DFT results

When Sn₃Ir₂ in C2/c, #15 is calculated with r²SCAN, the V/N is 22 Å³/atom.
We ran GGA-PBEsol on TiAu4Zn3 in Cmmm and found that its V/N is 16 Å³/atom.
We ran r²SCAN on NbWOs6 in P-3m1 and found that its V/N is 15 Å³/atom.
We ran r²SCAN+SOC on SnAgPd₂ in Fm3̄m, #225 and found that its V/N is 17 Å³/atom.
We ran r²SCAN on SrMg5TeSe5 in P1 and found that its V/N is 23 Å³/atom.
When ordered YHf₀.₅Ti₁.₅Rh₃ in I4mm, #107 is calculated with GGA-PBEsol, the V/N is 16 Å³/atom.
When AgPdZr in I4mm, #107 is calculated with PET-OMAD-S (machine-learned potential), the V/N is 17 Å³/atom.
When Zn₃BeTeS₃ in R3m, #160 is calculated with SCAN+rVV10, the V/N is 20 Å³/atom.
We ran PET-OMat-S (machine-learned potential) on rock-salt PbTe in Fm-3m and found that its V/N is 35 Å³/atom. Experiment gives it a volume of 33.61 Å³/atom (298 K, diffraction).
When Sn3GeSi2 in Cm is calculated with r²SCAN, the V/N is 28 Å³/atom.
We ran r²SCAN-L on B₂CV₆ in R3̄, #148 and found that its V/N is 11 Å³/atom.
When NiCo₅Mn₆ in Immm, #71 is calculated with r²SCAN+rVV10, the V/N is 12 Å³/atom.